Calculated properties

According to GGA-PBEsol, 1:2 ordered perovskite Ba3NiNb2O9 (-2.25% uniaxial strain along [11-20]) has a net spin moment of 0.13 μB per atom. In the lab, unstrained Ba3NiNb2O9 (P-3m1) shows a saturation moment per atom of 0.1467 μB (polycrystal, in a saturating field, 1.4 K, high-field DC magnetization).

According to HSE, TaRh (space group R-3m) has a theoretical VBM–CBM gap of 0.00 eV. Measurements on TaRh (phase not stated) find a band gap of 0 eV (a metal, no gap).

According to GGA-PBEsol, Zr2TaMn3 (space group P4/mmm) (-0.8% uniaxial strain along [001]) (remark: doubtful) has a spin polarization near the Fermi level of -26.34 %.

According to MS1, PdCd (space group Pm-3m) (remark: doubtful) has a mean Fermi velocity ⟨v_F⟩ of 7.884 10⁵ m/s.

According to LDA, Cs2NaAgF6 (space group Fm-3m) (remark: without LO-TO splitting) has a highest phonon wavenumber at q = 0 (without LO–TO splitting) of 454 cm-1.

According to GGA-PBEsol, K2ZrPoO6 (space group Fm-3m) has a formation energy of -1.97 eV/atom.

According to r2SCAN+D3(BJ), montroydite (HgO) (space group Pnma) (-2.4% biaxial strain in the (010) plane, other dimensions held) has an effective mass of electrons of 0.83 m_0.

According to r²SCAN, Nb7Co6 (space group R-3m) has a density of states within about 0.4 eV of the Fermi energy of 1.009 states/eV per atom.

According to LDA, PbCu3Te2Se2 (space group Fmm2) has a density of states within about 0.2 eV of the Fermi energy of 0.511 states/eV per atom.

At the GGA-PBEsol level, MnBeSeTe (space group P3m1) (on the lattice of ZnBeSeTe) shows a density of states within about 0.4 eV of the Fermi energy of 0.513 states/eV per atom, a spin polarization near the Fermi level of -66.09 % and a maximum spin magnetic moment on a single atom of 4.196 μ_B.

According to AM05+SOC, Hf3Pt2NiAl3 (space group P-62m) (+2.4% uniaxial strain along [0001]) has a density of states within about 0.2 eV of the Fermi energy of 0.386 states/eV per atom.

At the PET-OMat-S (machine-learned potential) level, Y3In3Si (space group Imm2) (remark: without LO-TO splitting) shows a highest phonon wavenumber at q = 0 (without LO–TO splitting) of 330 cm-1.